Simulation summary

compound	space group	system	method	result	measured
Li$_{2}$CdSiO$_{4}$	C222$_{1}$	+1% uniaxial strain parallel to [001]	PBE	strain energy per atom 0.266 meV atom⁻¹; uniaxial stress (+ tensile, − compressive) 0.821 GPa	-
rock-salt lanthanum nitride	Fm$\bar{3}$m	-	SevenNet-l3i5 (machine-learned potential)	bulk modulus B$_{0}$ 127 GPa	bulk modulus = 135 GPa (rocksalt (B1), powder, 300 K, high-pressure XRD)